Calculated properties

| compound | symmetry | case | theory | remark | result | measured |
|---|---|---|---|---|---|---|
| Y8NiIn3 | P63mc | - | DFT (PBE) | - | highest spin moment of any atom 0.000 Bohr magnetons | - |
| wolframite-type nickel tungstate | - | uniaxial strain ε = +1% along [100] | DFT (PBEsol) | not the ground state | highest spin moment of any atom 1.501 Bohr magnetons; energy relative to the unstrained structure 0.490 meV/atom; σ_uniaxial (tensile > 0) 1.532 GPa | unstrained NiWO4 (P2/c): ordered moment 2.25 μB (single crystal, for Ni, single-crystal neutron diffraction) |
| AgMoP2Se6 | C2 | - | rev-vdW-DF2 | - | highest spin moment of any atom 2.142 Bohr magnetons | - |
| CaCo3Pt4O12 | Im-3 | - | r2SCAN meta-GGA | - | highest spin moment of any atom 2.580 Bohr magnetons | - |